DFT results

| Crystal | Symmetry | Functional | Remark | Highest zone-center phonon [cm-1] | experiment |
|---|---|---|---|---|---|
| LiNO3 | R-3c | r2SCAN+rVV10 | without LO-TO splitting | 1407 | highest zone-centre phonon 1385 cm⁻¹ (single crystal, polarized Raman spectroscopy) |
| BiSn2Se3Br | Cm | r2SCAN+rVV10 | without LO-TO splitting | 169 | - |